AlInSb<sub>2</sub> (space group Pmn2<sub>1</sub>, No. 31) by PBEsol (remark: without LO-TO splitting) → top optical phonon 304 cm⁻¹
1T-NbSe<sub>2</sub>, -1.5% (0001) biaxial strain, out-of-plane dimension fixed by GFN1-xTB (tight binding) (remark: without LO-TO splitting) → top optical phonon 288 cm⁻¹
SnSb<sub>2</sub>Te<sub>4</sub>, 2D sheet by PET-OMat-S (machine-learned potential) (remark: without LO-TO splitting) → top optical phonon 160 cm⁻¹
zinc-blende GaP (space group F-43m), +2% uniaxial strain along [110], other dimensions held by LDA (remark: without LO-TO splitting) → top optical phonon 364 cm⁻¹ [measured: unstrained GaP (zincblende, F-43m): highest zone-centre phonon 365 cm⁻¹ (quoted experimental phonon frequency)]
BiAgS<sub>2</sub> (space group R-3m, No. 166) by PBE (remark: without LO-TO splitting) → top optical phonon 239 cm⁻¹
SnNi<sub>2</sub>Au (space group Ama2, No. 40) by SevenNet-l3i5 (machine-learned potential) (remark: without LO-TO splitting) → top optical phonon 194 cm⁻¹
wurtzite GaAs (space group P63mc), +1.2% uniaxial strain along [0001] by PBEsol (remark: without LO-TO splitting) → top optical phonon 263 cm⁻¹ [measured: GaAs (P63mc): highest zone-centre phonon 267 cm⁻¹ (nanostructure, Raman scattering at room temperature)]
Pb<sub>2</sub>Li<sub>7</sub> (space group Cmmm, No. 65) by PBE (remark: without LO-TO splitting) → top optical phonon 356 cm⁻¹
GeHf<sub>2</sub>O<sub>6</sub> (space group C222, No. 21) by PBE (remark: without LO-TO splitting) → top optical phonon 953 cm⁻¹
MgCdSTe (space group R3m, No. 160) by PBE (remark: without LO-TO splitting) → top optical phonon 256 cm⁻¹
AlAgCu (space group Pmmm, No. 47) by PBEsol (remark: without LO-TO splitting) → top optical phonon 323 cm⁻¹
Al<sub>2</sub>Ni (space group P-3m1, No. 164) by PBE (remark: doubtful: differences from other cells or methods may come from unequal k-meshes, smearings or other settings; without LO-TO splitting) → top optical phonon 350 cm⁻¹
epsilon-TiH2 (space group I4/mmm), -1% biaxial strain in the (110) plane by PBEsol (remark: without LO-TO splitting) → top optical phonon 1386 cm⁻¹
AlSbFe2O6 (space group R3) by PET-OMat-S (machine-learned potential) (remark: without LO-TO splitting) → top optical phonon 684 cm⁻¹
LiAlTe2 (space group R-3m) by SevenNet-l3i5 (machine-learned potential) (remark: without LO-TO splitting) → top optical phonon 253 cm⁻¹
Al<sub>3</sub>GaN<sub>4</sub> (space group P3m1, No. 156), +0.8% uniaxial strain parallel to [0001] by PBEsol (remark: without LO-TO splitting) → top optical phonon 800 cm⁻¹